With HSE06@PBE, we obtain for AgBO2 (I-42d) a calculated electronic band gap of 2.76 eV.

With DFT (PBE), we obtain for YSc2N3 (P-3m1) (remark: doubtful) a stiffness matrix element C44 of 131.2 GPa, a Poisson's ratio (Voigt–Reuss–Hill average) of 0.202, a polycrystalline longitudinal sound velocity of 8.596 km/s, a polycrystalline transverse sound velocity of 5.253 km/s and a θ_D from the mean sound velocity of 743.0 K.

With DFT (LDA), we obtain for rhombohedral Sb (R-3m) (remark: doubtful) a DOS near E_F (about ±0.4 eV) of 0.168 states/eV per atom.

With PBE+D3(BJ), we obtain for GaInTe2 (P-3m1) a ΔE_f of -0.26 eV/atom.

When unstrained MoWS4 (alloy, P63/mmc) is measured, the band gap is 1.4 eV (photoluminescence at ambient conditions). Calculations on MoWS4 (P-6m2) (under uniaxial strain of +2.4% in the [0001] direction) with GW (G0W0 from LDA) yield a calculated electronic band gap of 1.42 eV.

Calculations on GeAs2S2Te2 (R3m) (at 1.5 GPa) with DFT (LDA) (remark: doubtful) yield a DOS near E_F (about ±0.2 eV) of 0.119 states/eV per atom.

Calculations on FeV4SiC2 (I4/mcm) with DFT (PBE) yield a net magnetic moment μ of 0.28 μB per atom.

With DFT (PBE), we obtain for CuNiIr (P3m1) a ΔE_f of 0.06 eV/atom.

With WC, we obtain for InScN2 (P4/mmm) (under uniaxial strain of +1% in the [110] direction) (remark: doubtful) a harmonic average of the effective mass of holes over crystal directions of 0.590 m₀.

Calculations on a freestanding sheet of Al2SeS with DFT (LDA) yield a VBM depth below vacuum of 6.10 eV.

Calculations on In2ScYN4 (Cm) with GW (G0W0 from PBE) yield a calculated electronic band gap of 1.70 eV.

Calculations on a sheet of TaWTe4 with DFT (r2SCAN) yield a DOS near E_F (about ±0.2 eV) of 0.569 states/eV per atom.

In experiments on unstrained Al4C3 (D71, R-3m), the density is 2.95 g/cm³. In experiments on unstrained Al4C3 (D7_1 type, R-3m), a = 3.33, c = 24.98 Å. Calculations on rhombohedral Al4C3 (R-3m) (-1.6% equibiaxial strain in (0001)) with DFT (PBE) yield a lattice parameter along the a axis of 3.300 Å, a c of 25.24 Å, a D_calc of 3.012 g cm⁻³, a mean nearest-neighbour (NN) spacing of 1.963 Å, a min. C–1NN distance of 1.928 Å and a maximum first-shell C–neighbour separation r_max of 2.202 Å.

With rev-vdW-DF2, we obtain for a freestanding sheet of SbTaC2 an in-plane ⟨Y_2D⟩ of 135.9 N/m.

With PET-OMAD-S+D3(BJ) (machine-learned potential), we obtain for GaInB2N4 (P-42m) a cell volume per atom of 9.0 Å^3/atom.

With PBE+D3(BJ), we obtain for vacancy-ordered double perovskite SnRb2Cl6 (under uniaxial strain of +3% in the [110] direction) (remark: doubtful) a harmonic average of the effective mass of holes over crystal directions of 1.520 m₀.

With bond-order (force field), we obtain for ZnCdTe2 (P-4m2) a cell volume per atom of 30.6 Å^3/atom.

Calculations on a freestanding sheet of GaAl2InSe6 (under an in-plane biaxial strain of +2.4%) with DFT (PBE) yield a harmonic average of the effective mass of holes over crystal directions of 0.573 m₀, a strain energy per atom of 8.843 meV/atom and an average in-plane stress σ_2D (+ tensile, − compressive) of 2.079 N/m.

Calculations on MnFe6Pd (P4/mmm) with DFT (PBEsol) yield a DOS near E_F (about ±0.2 eV) of 1.159 states/eV per atom, a spin polarization near the Fermi level of 7.87 % and a largest atomic spin magnetic moment of 2.424 Bohr magnetons.

With DFT (PBEsol), we obtain for C3Si (P3m1) (remark: doubtful) a birefringence (n_e − n_o) of 0.044.

Calculations on HfZr (P-6m2) with PET-OMAD-S (machine-learned potential) (remark: without LO-TO splitting) yield a top zone-centre optical mode of 142 1/cm.

With PBE+D3(BJ), we obtain for KSb2NbO6 (P4mm) a ΔE_f of -1.74 eV/atom.

With DFT (PBEsol), we obtain for Hf2GeSiO8 (I-4) a lattice parameter along the a axis of 4.789 Å, a c of 10.44 Å, a D_calc of 8.122 g cm⁻³ and a mean nearest-neighbour (NN) spacing of 1.787 Å.

In experiments on NiBr2 (hexagonal), the density is 5.1 g/cm³ (298 K). With rev-vdW-DF2, we obtain for NiBr2 (P4_2/mnm) (remark: doubtful) a D_calc of 5.544 g cm⁻³, a mean nearest-neighbour (NN) spacing of 2.434 Å, a lattice parameter along the a axis of 5.996 Å, a c of 3.641 Å and an avg. NN distance at the Ni site (4 neighbors) of 2.434 Å.